First-principles data

Crystal, Space group, Case, experiment, Method, Remark, Result
ZrTiV2N4, R-3m, "P substituting for N (next to 3 Ti and 3 Zr), 12.5% P", -, DFT-LDA, -, density of states within about 0.4 eV of the Fermi level 0.654 states/eV per atom
Sc5GeSe5, No. 12, -, -, r2SCAN meta-GGA, -, lattice constant a 12.21 Å; lattice constant b 5.454 Å; lattice constant c 7.694 Å; density 4.729 g/cm³; mean distance to the nearest neighbour 2.697 Å; β of the conventional cell 108.4 °
intermetallic WCrFeAl, No. 216, -, -, OFR2, -, net magnetic moment 0.25 μB/atom
Ta5Mo4Pt, P4/mmm, "(110) surface, 9.1 Å film", -, r2SCAN+SOC, doubtful, density of states within about 0.2 eV of the Fermi level 0.674 states/eV per atom
intermetallic Pt9Zn2Sn, No. 123, "substitutional Cu impurity at the Pt site (Cu_Pt) (site 1 of 4), 1 in 18", -, r2SCAN meta-GGA, -, density of states within about 0.4 eV of the Fermi level 0.619 states/eV per atom
cesium magnesium manganese chloride (Cs2MgMnCl6), No. 139, "substitutional Te impurity at the Cl site (Te_Cl), 1 in 18", -, mBEEF, -, largest spin moment on one atom 4.588 μB
(100) intermetallic YZrBi surface, No. 139, 6.4 Å film, -, r2SCAN meta-GGA, -, calculated band gap 0.00 eV
PbTe2, Pnnm, "(001) surface, 7.1 Å film", -, r2SCAN meta-GGA, -, mean distance to the nearest neighbour 2.908 Å; distance between the film's outermost nuclei 4.722 Å; shortest distance between two atoms 2.732 Å
(10-11) intermetallic Co3Al4 surface, No. 166, 10.2 Å film, -, PBEsol+DMFT, -, largest lasting moment of a d shell in the paramagnet 0.725 μB; largest instantaneous moment of a d shell 1.453 μB; mass enhancement of the quasiparticles 1.850
SrCuMnTe3, P21/m, "(001) surface, 9.0 Å film", -, r2SCAN+rVV10, -, density of states within about 0.2 eV of the Fermi level 0.462 states/eV per atom; spin polarisation near the Fermi level 81.06 %; largest spin moment on one atom 4.355 μB
ordered WS1.5Te0.5, No. 10, "neutral antisite Te on the W sublattice (Te_W) (next to 5 S and 1 Te), 24-atom cell, from the pure elements", -, DFT-LDA, doubtful: it includes the strain energy of another functional's geometry, formation energy 5.18 eV
fergusonite TaLuO4, No. 15, -, -, HSE06 hybrid DFT, -, lattice constant a 6.922 Å; lattice constant b 10.87 Å; lattice constant c 5.029 Å
lanthanum gold sulfide (La3AuS6), No. 2, "(110) face, 14.2 Å film", -, HISS+SOC, "doubtful: the cells may differ in a second way, such as a distortion that only some of them made, so their differences needn't come from the stated change", electron affinity 4.44 eV
ZrGe2O6, -, "(10-11) film, about 12 Å thick (on the ordered crystal's own axes)", -, DFT (PBEsol), -, ionization energy 7.12 eV
cesium thallium arsenide (Cs2TlAs), No. 11, -, -, DFT (PBEsol), without LO-TO splitting, highest zone-center phonon frequency 126 cm-1
yttrium scandium silicide (YScSi), No. 139, "(001) face, 7.6 Å film", -, r2SCAN meta-GGA, -, work function 2.57 eV
magnesium cadmium telluride (MgCd2Te3), No. 4, "neutral vacancy on the Cd sublattice (V_Cd) (site 1 of 2), 24-atom cell", -, DFT-LDA, "doubtful: the moment doesn't fit the electron count, so bands are partly filled on this k-mesh", net spin moment of the cell 0.768 μB; largest spin moment on one atom 0.206 μB
Ba4Sc2TaSnO12, I4/mmm, -, -, r2SCAN+D3(BJ)-ATM, -, volume 14.1 Å³/atom
zinc telluride (ZnTe), No. 181, "substitutional Ga impurity at the Zn site (Ga_Zn), 1 in 12", undoped ZnTe (F-43m): band gap = 2.39 eV (2 K), r2SCAN+rVV10, -, calculated widest gap near the Fermi level 0.464 eV; calculated gap between filled and empty levels 0.000 eV
(100) GaB2P3 surface, No. 44, 8.4 Å film, -, r2SCAN+SOC, -, calculated band gap 0.89 eV
TaCoAl2, P4/mmm, "neutral Al vacancy, 32-atom cell, from the pure elements", -, optB88-vdW, doubtful: it includes the strain energy of another functional's geometry, formation energy 2.89 eV
HfPt2S3Se3, Cm, "sheet, 3 layers", -, rVV10, -, mean electron effective mass 0.67 m_e
tungsten vanadium selenide (WV3Se8), -, "neutral vacancy on the vanadium sublattice (v_V) (site 3 of 3) in a sheet, 36-atom cell", -, HSE12s, -, net spin moment of the cell 9.522 μB; largest spin moment on one atom 1.644 μB
Sc2SiSe, No. 63, -, -, r2SCAN meta-GGA, -, lattice constant a 3.880 Å; lattice constant b 21.05 Å; lattice constant c 3.757 Å; density 4.264 g/cm³; mean distance to the nearest neighbour 2.664 Å; shortest distance between two atoms 2.524 Å
Sr3Zn8Ga3, P-1, "neutral Zn interstitial, 28-atom cell, from the pure elements", -, vdW-DF-cx, doubtful: it includes the strain energy of another functional's geometry, formation energy 0.15 eV
copper tin oxide (Cu6SnO8), No. 225, "neutral vacancy on the Cu sublattice (V_Cu), 30-atom cell, from the pure elements", -, DFT-LDA, doubtful: it includes the strain energy of another functional's geometry, formation energy 1.84 eV
barium bismuth phosphide (Ba4BiP), No. 123, "neutral vacancy on the Bi sublattice (V_Bi), 24-atom cell", -, r2SCAN meta-GGA, -, density of states within about 0.4 eV of the Fermi level 0.749 states/eV per atom
Ni2ScAsO6, No. 146, "neutral vacancy on the Ni sublattice (V_Ni) (site 2 of 2), 40-atom cell", -, DFT (PBEsol), -, net spin moment of the cell 0.000 μB; largest spin moment on one atom 1.408 μB
copper germanide (Cu7Ge), No. 225, "neutral antisite Ge on the Cu sublattice (Ge_Cu) (next to 12 Cu), 32-atom cell, Ge-rich", -, DFT (PBEsol), doubtful, formation energy -0.03 eV
WMoSeTe3, Pmn21, -, -, SCAN, doubtful, hole mass (harmonic mean over directions) 1.743 m_e
magnesium cadmium mercury telluride (Mg3Cd2HgTe6), No. 8, "neutral vacancy on the Te sublattice (V_Te) (site 6 of 6), 36-atom cell, from the pure elements", -, LAK, doubtful: it includes the strain energy of another functional's geometry, formation energy 3.18 eV
intermetallic Au2In2SnBi, No. 8, -, -, r2SCAN meta-GGA, -, bulk modulus 54 GPa